Simulation summary

Ba₄RhAg₃ in R3̄m, rhombohedral / DFT-HSE06 / volume: 33 Å³ per atom
WNi4 in I4/m, +2.4% uniaxial strain along [110] / DFT-PBEsol / volume: 11 Å³ per atom [lab value: unstrained WNi4 (I4/m): volume = 11.67 Å³/atom (diffraction)]
carbon bisulfide in P4₂/mnm, tetragonal, at 1.5 GPa / DD-r²SCANH / calculated energy band gap: 4.6 eV
CaSc2In4 in I4/mmm / DFT-r2SCAN / mass per unit volume: 5.634 g/cm³ / average nearest-neighbour interatomic distance: 3.046 angstrom / unit cell dimension a: 7.440 angstrom / unit cell dimension c: 6.275 angstrom / mean bond length between the Sc site and its 10 nearest neighbours: 3.112 angstrom